Computed values

formula & symmetry & case & experiment & functional & remark & result \\
\hline
hexagonal tin(II) sulfide & P6$_3$/mmc & - & SnS (Pnma): volume 24.31 Å³/atom (diffraction) & r2SCAN-L & - & volume 25.0 Å³ per atom \\
LaAg5 & F-43m & - & - & r2SCAN+SOC & - & energy of formation -0.19 eV per atom \\
tetragonal Al$_7$N$_2$P$_5$ & I-4m2 & - & - & GGA-PBEsol & - & onset of strong absorption (10 per μm) 2.543 eV; reflectance at 589 nm 29.93 %; refractive index at 589 nm 3.402; refractive index at 193 nm 1.698; extinction coefficient at 193 nm 2.703 \\
tetragonal Mn-Ni-In compound MnNi$_6$In & P4/mmm & - & - & SevenNet-l3i5 (machine-learned potential) & without LO-TO splitting & top optical phonon 267 cm⁻¹ \\
Fe3Pd2Ni & Imma & - & - & r2SCAN+rVV10 & - & density of states within about 0.4 eV of the Fermi level 0.630 states/eV per atom; spin polarisation near the Fermi level -59.14 %; largest spin moment on one atom 3.214 μB \\
trigonal manganese thiogallate & P-3m1 & - & - & rVV10+SOC & not the ground state & density of states within about 0.2 eV of the Fermi level 0.180 states/eV per atom; largest spin moment on one atom 4.227 μB; largest orbital moment on one atom, in size 0.004 μB \\
tetragonal calcium indium telluride CaIn$_2$Te$_4$ & I422 & - & - & r²SCAN & - & mean electron mass 0.23 electron masses \\
orthorhombic Fe-Pd compound Fe$_2$Pd$_7$ & Fmmm & antiferromagnetic order between adjacent (010) planes & - & GGA-PBEsol & - & density 11.28 g/cm³; mean distance to the nearest neighbour 2.643 Å \\
monoclinic Pd$_4$Te$_3$SeI$_8$ & Cm & - & - & HSE06+D3(BJ) & doubtful: it includes the strain energy of another functional's geometry & energy of formation -0.49 eV per atom \\
triclinic K$_2$H$_4$CoTe$_2$O$_{10}$ & P-1 & - & - & GGA-PBEsol & - & density 3.728 g/cm³; mean distance to the nearest neighbour 1.625 Å \\
monoclinic copper mercury indium sulfide CuHg$_2$InS$_4$ & Cm & - & - & vdW-DF-C09 & - & energy of formation -0.56 eV per atom \\
tetragonal Ru-Rh compound RuRh$_8$ & I4/mmm & (001) biaxial strain, ε = -2% & - & GFN1-xTB (tight binding) & - & volume 13.9 Å³ per atom \\
NbMoCr2N2 & P4mm & - & - & GGA-PBEsol & - & volume 10.6 Å³ per atom \\
C16H24I4CuN2 & C2 & - & - & rVV10 & - & bulk modulus 11 GPa \\
TiC & P-6m2 & - & - & HSE03 & - & density of states within about 0.2 eV of the Fermi level 0.129 states/eV per atom \\
SrB6 & Pm-3m & - & band gap 1.15 eV (cubic hexaboride, single crystal, ARPES) & MS0 & - & calculated band gap 0.15 eV \\
chalcopyrite zinc tin antimonide & - & [100] axis strained by +3%, remaining dimensions unchanged & unstrained ZnSnSb2 (chalcopyrite, I-42d): band gap 0.4 eV & HSE06 & - & calculated smallest direct gap 0.280 eV; energy relative to the unstrained cell 6.467 meV/atom; uniaxial stress, positive in tension 2.322 GPa \\
tetragonal CrLaCl$_2$F$_4$ & I4/mmm & ferromagnetic configuration & - & HSE06 & - & largest spin moment on one atom 2.876 μB \\
tetragonal titanium iridium copper silicide Ti$_2$Ir$_3$CuSi$_4$ & P-4m2 & lattice parameters set to Zr$_2$Ir$_3$CuSi$_4$ values & - & r²SCAN & - & calculated band gap 0.00 eV \\
tetradymite (Bi$_2$Te$_2$S) & - & - & band gap 0.22 eV (polycrystal, from the Seebeck coefficient against temperature) & GW (G0W0@r2SCAN) & - & calculated smallest direct gap 0.726 eV \\
SrMnNiGe2 & C2 & - & - & r2SCAN+rVV10 & - & net moment 0.77 μB per atom \\
tetragonal Sc-Zr-Li compound Sc$_4$ZrLi$_5$ & P4/mmm & - & - & GGA-PBEsol & - & elastic constant C33 54.00 GPa; elastic constant C44 33.25 GPa; Poisson's ratio (Hill average) 0.275; longitudinal speed of sound in a polycrystal 5.258 km/s; transverse speed of sound in a polycrystal 2.927 km/s; elastic Debye temperature 357.3 K \\
rhombohedral titanium selenide Ti$_2$Se$_3$ & R-3m & uniaxial [11-20] strain of +1% & - & r2SCAN+rVV10+SOC & - & calculated band gap 0.00 eV \\
monoclinic Ge$_7$Se$_6$Te & C2/m & - & - & GAM & - & mean electron mass 0.27 electron masses \\